Simulation summary

Ti6CN (P-31c) was studied in r2SCAN meta-GGA, where its magnetization M equals 0.00 μB/atom.
Within r2SCAN meta-GGA, ScAl7N8 (Cm, monoclinic) is found to have a magnetization M of 0.00 μB/atom.
Within HSE06 hybrid DFT, Tl2GeS3 (P-1) is found to have a magnetization M of 0.00 μB/atom.
Within r2SCAN meta-GGA, PrThCo4 (R3m) (remark: 4f moments left out) is found to have a magnetization M of 0.00 μB/atom.
Within r2SCAN+U, WMo31O48 (R3, rhombohedral) is found to have a magnetization M of 0.00 μB/atom.
Zr3RuO (Cmcm) was studied in r2SCAN meta-GGA, where its magnetization M equals 0.00 μB/atom.
RuIn7Ga8Sb16 (I-42m, tetragonal) was studied in r2SCAN+rVV10, where its magnetization M equals 0.03 μB/atom.
ErTi2Fe9 (R-3m) was studied in r2SCAN meta-GGA (remark: 4f moments left out), where its magnetization M equals 1.47 μB/atom.
Within rev-vdW-DF2, Bi2AsS2 (C2/m) is found to have a magnetization M of 0.00 μB/atom.
Within r2SCAN+rVV10, Ni7PtSi8 (P-1, triclinic) is found to have a magnetization M of 0.00 μB/atom.
Within vdW-DF-cx, 1T-chromium ditelluride (remark: the magnetic order is undecided) is found to have a magnetization M of 0.81 μB/atom. As measured, it has a saturation moment per atom of 0.7 μB (magnetisation).
farringtonite-type cobalt(II) phosphate was studied in HSE06 hybrid DFT, where its magnetization M equals 0.00 μB/atom.
Within r2SCAN meta-GGA, HoZrN2 (R-3m, rhombohedral) (remark: 4f moments left out) is found to have a magnetization M of 0.00 μB/atom.
Lu3SnO (Pm-3m) was studied in r2SCAN meta-GGA (remark: the magnetic order is undecided), where its magnetization M equals 0.09 μB/atom.
Within r2SCAN+rVV10, Ga4GeSb2Te (I-4, tetragonal) is found to have a magnetization M of 0.00 μB/atom.
Within r2SCAN meta-GGA, Cu8FeGa7O16 (P1, triclinic) (remark: the magnetic order is undecided) is found to have a magnetization M of 0.16 μB/atom.